Benchmark for C6H8CaO7 (C2/m)

Volume: calculated: r2SCAN+rVV10 9.5 Å³/atom | expt.: 9.95 Å³/atom (100 K, diffraction)